Task: estimate the r²SCAN+U result for Rb3PuCl6 [#14].
Answer: volume 35.4 Å³ per atom

Task: estimate the r²SCAN+rVV10 result for C3H7N4Cl [#15].
Answer: volume 9.3 Å³ per atom
Experiment gives it a volume of 9.80 Å³/atom (233 K, diffraction).

Q: What does DFT (r2SCAN) give for Zr2V3Ir [#166]?
A: The volume is 16.5 Å³ per atom.

Q: What does DFT (r2SCAN) give for Ta4Nb3W2 [C2/m]?
A: The volume is 17.5 Å³ per atom.

Task: estimate the DFT (r2SCAN) result for NbRh2Al3 [P4/mmm].
Answer: volume 14.3 Å³ per atom

Q: What does r²SCAN+rVV10 give for PrAuSb2 [#129]?
A: The volume is 25.4 Å³ per atom.

Task: estimate the r²SCAN+rVV10 result for C11H9Br3Cu2N2O2 [#2].
Answer: volume 12.1 Å³ per atom

Q: What does DFT (r2SCAN) give for Nb3Rh3Ir2 [#47]?
A: The volume is 15.2 Å³ per atom.

Q: What does r²SCAN+rVV10 give for Y3PTe2 [#12]?
A: The volume is 26.8 Å³ per atom.

Q: What does r²SCAN+rVV10 give for Rb4Cu2SbP [#38]?
A: The volume is 31.9 Å³ per atom.

Task: estimate the DFT (r2SCAN) result for YRhSi [#14].
Answer: volume 18.5 Å³ per atom

Task: estimate the DFT (r2SCAN) result for Nb5RuPt4 [#123].
Answer: volume 16.1 Å³ per atom

Q: What does r²SCAN+rVV10 give for HgInSeBr [#156]?
A: The volume is 30.0 Å³ per atom.

Task: estimate the DFT (r2SCAN) result for ZrMn2BC [#63].
Answer: volume 11.1 Å³ per atom

Task: estimate the DFT (r2SCAN) result for Mg2AgIn3 [#25].
Answer: volume 22.8 Å³ per atom

Task: estimate the DFT (r2SCAN) result for Ho4B6O15 [#15].
Answer: volume 9.4 Å³ per atom

Q: What does DFT (r2SCAN) give for Pd3Sb2S2 [#199]?
A: The volume is 20.0 Å³ per atom.

Task: estimate the r²SCAN+rVV10 result for RbTl2VSe4 [#121].
Answer: volume 30.1 Å³ per atom

Task: estimate the r²SCAN+rVV10 result for monoclinic Cs2CdI4 [#11].
Answer: volume 47.4 Å³ per atom
In experiments on it, the volume is 48.66 Å³/atom (295 K, diffraction).

Task: estimate the r²SCAN+rVV10 result for Fr2LuInI6 [#225].
Answer: volume 47.8 Å³ per atom

Task: estimate the DFT (r2SCAN) result for Tm3Cu4Si4 [#71].
Answer: volume 16.1 Å³ per atom

Task: estimate the DFT (r2SCAN) result for Cu5Cl7 [#2].
Answer: volume 20.7 Å³ per atom

Task: estimate the DFT (r2SCAN) result for La11Mn4Ge6 [C2/m].
Answer: volume 27.9 Å³ per atom

Q: What does DFT (r2SCAN) give for Zr2PtP [#11]?
A: The volume is 18.3 Å³ per atom.